PBE+D3(BJ) predicts that BiGaSe2Te (R3m) has a mean atomic volume of 26 Å³/atom.
GGA-PBEsol predicts that NaNbO2S (P4/mmm) (at a pressure of 5 GPa) has a mean atomic volume of 15 Å³/atom.
GGA-PBEsol gives TaTiGe2 (Immm) a mean atomic volume of 16 Å³/atom.
EAM (force field) gives NiCuAl (Pmmm) a mean atomic volume of 16 Å³/atom.
SevenNet-0 (machine-learned potential) gives La2AlNiO6 (P4/mmm) (biaxial ε∥ = -1%, (001) plane) a mean atomic volume of 11 Å³/atom.
MACE-MPA-0 (machine-learned potential) predicts that ordered ZnS0.75Te0.25 (Cm) (at a pressure of 2 GPa) has a mean atomic volume of 22 Å³/atom.
GGA-PBE predicts that Ni8GeSi7 (Pm) (+3% uniaxial strain along [100]) has a mean atomic volume of 12 Å³/atom.
PET-OMat-S (machine-learned potential) predicts that B2 MgAu (biaxial ε∥ = +3%, (111) plane) has a mean atomic volume of 19 Å³/atom. As measured, unstrained MgAu (Pm-3m) has a volume of 17.48 Å³/atom (diffraction).
BLYP+D3 predicts that ordered In0.75Ga0.25Se0.5S0.5 (R3m) (biaxial ε∥ = +3%, (0001) plane) has a mean atomic volume of 29 Å³/atom.
MACE-MPA-0 (machine-learned potential) predicts that Tl2InI3 (Cmmm) (at a pressure of 4.5 GPa) has a mean atomic volume of 33 Å³/atom.
GGA-PBE gives Ni4Ti2V2Ge7 (I4/mmm) a mean atomic volume of 14 Å³/atom.
SevenNet-0 (machine-learned potential) gives A15 V3Pb (ε_[111] = +1.6%, uniaxial) a mean atomic volume of 16 Å³/atom. In experiments on unstrained V3Pb (Pm-3n), the volume is 15.04 Å³/atom (diffraction).
r²SCAN predicts that HfS2 (Fd-3m) has a mean atomic volume of 23 Å³/atom.
PET-OMat-S (machine-learned potential) predicts that ordered Si0.5Ge0.5 (P-3m1) (biaxial ε∥ = -1.2%, (0001) plane) has a mean atomic volume of 22 Å³/atom.
PET-OMAD-S (machine-learned potential) predicts that GaAlSb2 (R3m) has a mean atomic volume of 29 Å³/atom.
GGA-PBEsol predicts that cubic perovskite SrCoO3 has a mean atomic volume of 11 Å³/atom. Experimentally, it has a volume of 11.23 Å³/atom (diffraction).
GGA-PBE predicts that MgPb4S3Se2 (Cm) has a mean atomic volume of 27 Å³/atom.
GGA-PBEsol predicts that Ca2NCl (R-3m) has a mean atomic volume of 18 Å³/atom.
MACE-MPA-0+D3(BJ) (machine-learned potential) gives Na3OCl (Pm-3m) a mean atomic volume of 18 Å³/atom. Measurements on it find a volume of 18.18 Å³/atom (diffraction).
PET-OMat-S (machine-learned potential) predicts that SbNbO4 (Cmmm) (at a pressure of 8 GPa) has a mean atomic volume of 13 Å³/atom. Experiment gives SbNbO4 (Pna21) at ambient pressure a volume of 13.47 Å³/atom (diffraction).
GGA-PBEsol gives epsilon-Fe3N (biaxial ε∥ = -1%, (11-20) plane) a mean atomic volume of 10 Å³/atom. When unstrained Fe3N (P6322) is measured, the volume is 10.58 Å³/atom (diffraction).
PET-OMat-S (machine-learned potential) predicts that Cu8S5Se3 (P3m1) has a mean atomic volume of 19 Å³/atom.
r²SCAN gives TiNb3O8 (Immm) (at a pressure of 4 GPa) a mean atomic volume of 11 Å³/atom.
SCAN predicts that hexagonal-diamond Ge has a mean atomic volume of 23 Å³/atom. In experiments on Ge (Fd-3m), the volume is 22.63 Å³/atom (diffraction).